Simulation summary

formula & space group & case & functional & result & observed \\
\hline
niobium iron antimonide & P63mc, no. 186 & spin polarization neglected & r2SCAN & D_calc 8.77 g/cm3; cohesion energy 4.56 eV/atom & - \\
CaZnGe & P63/mmc, no. 194 & - & r2SCAN & K_0 57 GPa & - \\
KMgBr3 & Pm, no. 6 & - & r2SCAN & net spin moment 0.00 μB per atom & - \\
Zr3SbH & P63/mmc, no. 194 & - & r2SCAN & net spin moment 0.10 μB per atom & - \\
Mg2PtBr2 & P-3m1, no. 164 & - & r²SCAN+rVV10 & theoretical bandgap energy 0.00 eV & - \\
Ta2AlC MAX phase & P63/mmc, no. 194 & - & r2SCAN & modulus of elasticity in shear 129 GPa; modulus of elasticity in tension 321 GPa & shear modulus 121 GPa (polycrystal, experiment), Young's modulus 292 GPa (211 MAX phase) \\
Zr2Mn3Fe & C2, no. 5 & - & r2SCAN & net spin moment 0.00 μB per atom & - \\
AgCuF6 & P312, no. 149 & - & r2SCAN & K_0 75 GPa & - \\